HfNiAl$_5$ [P4/mmm] / r²SCAN-L / computed band gap E$_g$ 0.00 eV
In$_2$AlSb$_3$ [P3m1], at the lattice parameters of In$_2$GaSb$_3$ / r²SCAN+SOC / computed band gap E$_g$ 0.32 eV
C2Cl4S2 [P21/c] / HSE06+D3(BJ) / computed band gap E$_g$ 4.30 eV
Ta$_2$Nb$_4$C$_3$ [P3m1] / PBEsol / computed band gap E$_g$ 0.00 eV
MgCd2S2Se [I-4m2], +1.6% biaxial strain in the (001) plane / r²SCAN0 / computed band gap E$_g$ 3.36 eV
LiCd2AlSe4 [I-4], at 2 GPa / r²SCAN / computed band gap E$_g$ 2.35 eV
Cd$_6$S$_5$Se [Pmm2] / B1WC / computed band gap E$_g$ 1.74 eV
D022 TaPd$_3$ / HSE06 / computed band gap E$_g$ 0.00 eV
W$_2$Ru$_2$CuAl$_3$ [P4mm] / HSE12s+SOC / computed band gap E$_g$ 0.00 eV
magnesium germanium nitride [R3m] / vdW-DF2 / computed band gap E$_g$ 0.00 eV [lab value: MgGeN2 (Pna21): band gap 4.28 eV (film, optical transmittance)]
In$_2$Ga$_2$P$_2$SbAs [P2] / sX-LDA / computed band gap E$_g$ 0.23 eV
RuAsSe [P21/c] / PBE0 / computed band gap E$_g$ 1.88 eV